First-principles data

C14H16CdN10O8 [P-1, #2]
functional: HSE06 hybrid DFT
calculated bandgap: 4.00 eV

Co2NiLi3O6 [C2/m, #12]
functional: HSE06 hybrid DFT
calculated Eg^dir: 1.87 eV

C8H8O2S2 [P-1]
functional: HSE06 hybrid DFT
calculated bandgap: 1.88 eV

Rb2SrNpTe4 [P2/m]
functional: r2SCAN+rVV10 shifted to the HSE06 gap
refractive index at 31° from [001] at a wavelength of 589 nm: 2.37
refractive index at 589 nm in a direction 48° from the a axis: 2.42
b-axis refractive index at 589 nm: 2.79

PtTe2 [P63mc]
functional: r2SCAN+rVV10
interband part of Im ε(ω) at a photon energy of 3 eV: 13
interband part of Im ε(ω) at a photon energy of 5 eV: 8.5

Al5Ga2La2 [P4/mmm, #123]
functional: r2SCAN meta-GGA
La 5d orbital occupancy per atom: 2.6
DOS-weighted average of E − EF over occupied La 5d states: -2.28 eV
La 4f orbital occupancy per atom: 0.1
DOS-weighted average of E − EF over occupied La 4f states: -1.45 eV
Ga 4s orbital occupancy per atom: 1.0
DOS-weighted average of E − EF over occupied Ga 4s states: -7.07 eV

Ga2Ag4Mg3 [C2/m, #12]
functional: r2SCAN meta-GGA
principal EFG component Vzz at the Ga site: 2.93 ×10²¹ V/m²
(Vxx − Vyy)/Vzz at the Ga site: 0.40
Ga quadrupolar coupling magnitude: 12.1 MHz
Ga NQR frequency ν_NQR (highest line): 6.22 MHz

Bi3Pt2Te [P21, #4]
functional: r2SCAN+rVV10
average Bader volume per Pt atom: 23.4 Å³
average Bader volume per Bi atom: 25.7 Å³
average Bader volume per Te atom: 27.2 Å³

Sn2Ru2YLa [Cm, #8]
functional: r2SCAN meta-GGA
worst-axis ρ0λ: 64.5 ×10⁻¹⁶ Ω m²

SnAg3Se2S2 [C2, #5]
functional: r2SCAN+rVV10
remark: metallic, and in good metals electrons carry most of the heat
B/G ratio: 6.05
compressional wave velocity: 3.59 km/s
sound velocity vT (shear mode): 1.32 km/s
vm: 1.50 km/s
Debye temperature θD: 153 K
minimum lattice thermal conductivity: 0.41 W/mK

MnPd4PtAs [P4/mmm]
functional: r2SCAN meta-GGA
principal EFG component Vzz at the Mn site: 0.47 ×10²¹ V/m²
(Vxx − Vyy)/Vzz at the Mn site: 0.00
Mn quadrupolar coupling magnitude: 3.73 MHz
Mn NQR frequency ν_NQR (highest line): 1.12 MHz
principal EFG component Vzz at the As site: 2.00 ×10²¹ V/m²
(Vxx − Vyy)/Vzz at the As site: 0.00

Y2FeGe2 [C2/m]
functional: r2SCAN meta-GGA
enthalpy of formation: -0.72 eV/atom

InNaK2Br6 [P21/c, #14]
functional: r2SCAN+rVV10
K 3p orbital occupancy per atom: 6.0
occupied K 3p band center relative to the valence band maximum: -11.53 eV
In 5s orbital occupancy per atom: 0.9
occupied In 5s band center relative to the valence band maximum: -5.26 eV
In 5p orbital occupancy per atom: 1.5
Br 4p orbital occupancy per atom: 5.6

Pt5Mg4Sc [P4/mmm, #123]
functional: r2SCAN meta-GGA
Sc 3d orbital occupancy per atom: 1.9
DOS-weighted average of E − EF over occupied Sc 3d states: -3.22 eV
Pt 5d orbital occupancy per atom: 9.3
DOS-weighted average of E − EF over occupied Pt 5d states: -3.44 eV

AuCaP [Pnma, #62]
functional: r2SCAN meta-GGA
atomic volume: 22.9 A^3/atom
expt.: AuCaP (P63/mmc): volume 20.47 Å³/atom (diffraction)

Sr3YIr8 [R3m]
functional: r2SCAN meta-GGA
dNN(Ir–Ir): 2.67 Å
nearest-neighbour bond length d(Sr–Ir): 3.12 Å
nearest-neighbour bond length d(Y–Ir): 3.12 Å

PbYb [P4/mmm, #123]
functional: r2SCAN meta-GGA
average net Bader charge per Yb atom: 1.24 e
average net Bader charge per Pb atom: -1.24 e

Al8Ni4Mg [I4/mmm, #139]
functional: r2SCAN meta-GGA
CIELAB lightness: 78
a* value: -1
b*: -4
CIE 1976 a,b chroma: 4

TiK3Br6 [P21/c, #14]
functional: HSE06 hybrid DFT
calculated bandgap: 2.72 eV

BiInBa2Sb [P21/m, #11]
functional: r2SCAN+rVV10
Ba 5d partial density of states at the Fermi level per eV per Ba atom: 0.15
In 5s partial density of states at the Fermi level per eV per In atom: 0.12
In 5p partial density of states at the Fermi level per eV per In atom: 0.14
Bi 6s partial density of states at the Fermi level per eV per Bi atom: 0.022
Bi 6p partial density of states at the Fermi level per eV per Bi atom: 0.19
Sb 5s partial density of states at the Fermi level per eV per Sb atom: 0.003

NiFe2Y [R-3m, #166]
functional: r2SCAN meta-GGA
DOS(EF): 0.72 per eV per atom

Mn3NbTa2 [P4/mmm, #123]
functional: r2SCAN meta-GGA
electronic density of states N(EF) with SO coupling: 0.24 per eV per atom
E_coh (SOC): 5.27 eV/atom

BaInSi [P63/mmc]
functional: r2SCAN meta-GGA
real relative permittivity (n² − k²) at 633 nm: 11
optical dielectric constant (imaginary part, 633 nm): 16

UPb2AgS5 [Cmc21, #36]
functional: HSE06 hybrid DFT
calculated bandgap: 1.55 eV

AlMn2Ti3 [P4/mmm, #123]
functional: r2SCAN meta-GGA
enthalpy of formation: -0.25 eV/atom

Ta4W3Cr [P4/mmm]
functional: r2SCAN meta-GGA
unscreened Drude plasma frequency ħω_p: 6.72 eV
smallest principal Drude plasma energy ħω_p: 5.79 eV
lowest-energy plasmon: 23.81 eV
−ε1/ε2 at 633 nm: 0.05
opaque-surface solar absorptance α_sol: 37 %
visible light transmission (VLT) through a 10 nm film: 26 %

Ni3RuIr3 [P63/m]
functional: r2SCAN meta-GGA
total magnetic moment per atom: 0.31 μ_B/atom

SnLa2SrN [P4/mmm, #123]
functional: r2SCAN+rVV10
interband part of Im ε(ω) at a photon energy of 3 eV: 12
interband part of Im ε(ω) at a photon energy of 5 eV: 7.4

La2BaGe2S8 [Cc, #9]
functional: HSE06 hybrid DFT
calculated Eg^dir: 3.49 eV
calculated band-gap energy (incl. SOC): 3.41 eV

In4Au2Ca [Cmmm, #65]
functional: r2SCAN meta-GGA
width of the photon-energy range with hyperbolic dispersion: 0.00 eV
mean imaginary part of the interband dielectric function from 800 to 2500 nm: 53

RhZn [Pm-3m]
functional: r2SCAN meta-GGA
elastic constant C11: 268 GPa
elastic constant C12: 161 GPa
elastic constant C44: 113 GPa

PdZnHgF6 [P-31c, #163]
functional: r2SCAN meta-GGA
effective hole mass parallel to the ab plane: 10 mₑ